FePt$_{2}$Ni [Pmmm] by DFT-PBEsol → volume 13 Å³ per atom
VReS4 [P-6m2] by DFT (LDA) → volume 16 Å³ per atom
InGa3As2Sb2 [R3m] by DFT-PBE → volume 28 Å³ per atom
ZnCdO$_{2}$ [P4/mmm] by DFT-r2SCAN → volume 12 Å³ per atom
Ba$_{2}$CuO$_{2}$Cl [R$\bar{3}$m], under biaxial strain of +2% in the (0001) plane by PET-OMat-S (machine-learned potential) → volume 27 Å³ per atom; vs measured: unstrained Ba2CuO2Cl (R-3m): volume = 24.99 Å³/atom (diffraction)
MgZnO$_{2}$ [P$\bar{6}$m2], uniaxially strained by +1.6% along [0001] by rigid-ion Morse (force field) → volume 11 Å³ per atom
TiSnSSe3 [P3m1] by PBE+D3(BJ) → volume 23 Å³ per atom
Pd$_{2}$Si [Fm$\bar{3}$m], under biaxial strain of +1% in the (001) plane by DFT-PBE → volume 16 Å³ per atom; vs measured: unstrained Pd2Si (P-62m): volume = 13.94 Å³/atom (diffraction)